Simulation summary

Task: estimate the optB88-vdW result for NaCl-type aluminum phosphide.
Answer: atomic volume 16.5 Å3/atom

Q: What does DFT-PBE give for β-cristobalite silica [I-42d, No. 122] (ε_biax = +1% in the (001) plane)?
A: The atomic volume is 15.9 Å3/atom.
In the lab, unstrained SiO2 (P3221) shows a volume of 12.58 Å³/atom (298 K, diffraction).